Computed values

Compound	Symmetry	Case	Theory	Remark	Result	lab value
trigonal ScAlSi2	#164	-	HISS	doubtful: the k-mesh, or the interpolation on it, may be too coarse	DOS near EF (about ±0.2 eV) 0.176 states/eV per atom	-
InAl3Te4	P63mc	-	TASK	-	electron effective mass m* 0.41 m_e	-
Ba2Al2O5	P4/mmm	on the lattice of Ba2Sc2O5	r2SCAN	-	electron effective mass m* 0.35 m_e	-
V4Mo3Co	P4/mmm	-	PET-OMat-S (machine-learned potential)	without LO-TO splitting	highest-frequency Γ mode without LO–TO splitting 296 cm-1	-
beta-As2Te3	R-3m	+0.8% uniaxial strain along [0001]	LDA	-	mean atomic volume 27 A^3/atom	unstrained As2Te3 (C2/m): volume = 28.47 Å³/atom (diffraction)
triclinic C4H10Br2CuN10	#2	at p = 4 GPa	rVV10	-	largest atomic spin magnetic moment 0.515 μB	-
rhombohedral CTe2	#167	at p = 1 GPa	GW (G0W0@r2SCAN)	-	calculated lowest direct band-gap energy E_dir 1.959 eV	-
trigonal PbSb2O6	#162	-4.5% (0001) biaxial strain	r2SCAN	-	mean atomic volume 14 A^3/atom	unstrained PbSb2O6 (P-31m): volume = 14.54 Å³/atom (diffraction)
tetragonal ordered MgGe0.5Si0.5P2	#82	-	PBEsol	-	orientationally averaged effective hole mass (harmonic average) 0.334 m_e	-
NaNbWO6	P-421m	+0.5% biaxial strain in the (001) plane	evGW0@r2SCAN	-	calculated energy band gap 4.2 eV	-
orthorhombic CClN	#59	-	rVV10	-	b-axis length 5.411 Å; c-axis length 5.629 Å; D_calc 1.771 g/cm3; average nearest-neighbor distance ⟨dNN⟩ 1.321 Å	a = 3.977, b = 5.684, c = 5.74 Å (diffraction, on the paper's own axes)
Pd2AuIn	P4/mmm	-	AM05	-	calculated energy band gap 0.0 eV	-